DFT results

[DFT (r2SCAN)] Nb4CN3 (P-6m2): unit-cell parameter a = 3.119 Å, cell parameter along the c axis = 10.50 Å, density = 7.988 g/cc, mean NN distance = 2.203 Å
[DFT (r2SCAN)] Hf2TiNbN4 (R3m), +2% biaxial strain in the (0001) plane (remark: doubtful): strain energy per atom = 11.40 meV/atom
[GFN1-xTB (tight binding)] SnSi5C6 (C2), +0.8% biaxial strain in the (100) plane (remark: doubtful): m_e* = 0.44 m_e
[PET-OMat-S (machine-learned potential)] Mg5Cd2O7 (C2/m), -2% biaxial strain in the (001) plane: cell volume per atom = 11 Å3/atom
[DFT (LDA)] La3Ti2N3O4 (I-4m2), at 12 GPa: computed lowest direct bandgap = 0.789 eV
[DFT-PBE] CuAlO2 (P4mm) (remark: without LO-TO splitting): ω_max(Γ) = 788 cm^-1 [measured: CuAlO2 (delafossite, R-3m): highest zone-centre phonon 767 cm⁻¹ (powder, Raman spectroscopy)]
[DFT-PBEsol] RbHS (P21/m): cell volume per atom = 25 Å3/atom
[PET-OMAD-S+D3(BJ) (machine-learned potential)] YGaAl2N4 (P-42m): formation energy = -1.2 eV atom⁻¹
[DFT (r2SCAN)] SrGa2H2 (P-3m1): cell volume per atom = 16 Å3/atom [measured: volume 15.71 Å³/atom (diffraction)]
[DFT-PBE] PbHfO3 (I4/mcm): energy per atom referenced to the Imma structure = 4.99 meV/atom
[DFT-PBE] Bi2RuFeO6 (C2/m): computed electronic band gap = 0.0 eV
[EAM (force field)] FePd (R-3m): cell volume per atom = 13 Å3/atom